PBEsol run on LaSr2Si6 in P6/mmm finished: C11 = 80.89 GPa, C12 = 89.46 GPa, C13 = 36.77 GPa, C33 = 96.36 GPa, C44 = 55.41 GPa
MACE-MPA-0 (machine-learned potential) run on PtIrSr2N2 in Pmmm finished: B_0 = 83 GPa
RS-DDH run on Al4P3As in R3m finished: computed energy gap = 2.1 eV
optPBE-vdW run on NbBiO4 in P2/c finished: heat of formation = -2.4 eV per atom
LDA run on Sn5SSe2Te2 in R3m (remark: doubtful: it includes the strain energy of another functional's geometry) finished: heat of formation = -0.4 eV per atom
PBEsol run on HfPbO3 in R3m, at 15 GPa finished: lowest zone-center optical phonon frequency (negative if imaginary) = 64.47 cm⁻¹
PBEsol+DMFT run on Cr2MgO5 in Cmcm finished: computed energy gap = 0.0 eV
MACE-MPA-0 (machine-learned potential) run on PtHf3S7Te in R3m (remark: without LO-TO splitting) finished: ω_max(Γ) = 316 cm⁻¹
HSE06 run on In2CuAgNi2 in P3m1 finished: volume = 15 Å3/atom
LDA run on GaCo3Sc2 in R-3m finished: average DOS within approximately ±0.2 eV of the Fermi level = 1.129 states/eV per atom
r2SCAN+rVV10 run on AlInBeSe4 in I-4 finished: volume = 24 Å3/atom
r²SCAN run on AlSr5 in R32, in the Sr5Mg lattice finished: orientationally averaged unscreened plasma frequency = 2.023 eV, ω_p (basal plane) = 1.884 eV, c-axis unscreened plasma energy = 2.276 eV, product of resistivity and electron mean free path, averaged over directions = 28.90 10⁻¹⁶ Ω m², product of resistivity and electron mean free path in the ab plane = 34.39 10⁻¹⁶ Ω m², c-axis resistivity scaling figure of merit (ρ_0λ) = 21.91 10⁻¹⁶ Ω m²
HSE06 run on In2BP3 in I-4m2, biaxial ε_∥ = -1.2%, (001) plane finished: computed E_g (direct) = 0.986 eV
PBEsol run on CuY2Mg in P4mm, in the MgY2Ag lattice (remark: doubtful: two programs disagree under PBEsol) finished: average DOS within approximately ±0.2 eV of the Fermi level = 1.089 states/eV per atom, largest local magnetic moment (spin contribution) = 0.262 μB, orientationally averaged unscreened plasma frequency = 3.655 eV, c-axis unscreened plasma energy = 3.096 eV, product of resistivity and electron mean free path, averaged over directions = 13.32 10⁻¹⁶ Ω m², product of resistivity and electron mean free path in the ab plane = 11.73 10⁻¹⁶ Ω m²
LDA run on Hf2SSe2Te in P3m1 finished: volume = 24 Å3/atom
HSE06 run on MgZn5S4Se2 in P3m1 (remark: doubtful: it includes the strain energy of another functional's geometry) finished: heat of formation = -1.0 eV per atom
PET-OMat-S (machine-learned potential) run on SnPbS4 in P21/c (remark: doubtful: the cell and its end members may not have kept one structure) finished: ΔE_mix vs. Pa-3 PbS2 and Pa-3 SnS2 = 0.416 meV atom⁻¹
vdW-DF2 run on In4ZnP4S in R3m finished: volume = 27 Å3/atom
SOGGA11 run on V2CGa in P63/mmc finished: heat of formation = -0.7 eV per atom
LDA run on ZrCu2Ge in Fm-3m finished: volume = 14 Å3/atom
r²SCAN run on ordered Sn0.25Si0.75 in P-3m1, at 3 GPa finished: lowest zone-center optical phonon frequency (negative if imaginary) = 48.88 cm⁻¹, average lattice thermal conductivity at room temperature = 52.20 W/m-K, basal-plane (⊥ c) lattice thermal conductivity at room temperature = 60.79 W/m-K, κ_ph ∥ c at room temperature = 35.00 W/m-K, κ_l,avg (300 K, no isotope scattering) = 58.65 W/m-K
LDA run on Sn3S2Se2Te2 in P3m1 finished: heat of formation = -0.3 eV per atom
PBEsol run on zincblende AlSb, biaxial ε_∥ = -1.5%, (110) plane (remark: without LO-TO splitting) finished: ω_max(Γ) = 321 cm⁻¹ [experimental value: unstrained AlSb (F-43m): highest zone-centre phonon 319 cm⁻¹ (infrared reststrahlen reflectivity)]
LDA run on TaGe2 in Fddd finished: average DOS within approximately ±0.2 eV of the Fermi level = 0.388 states/eV per atom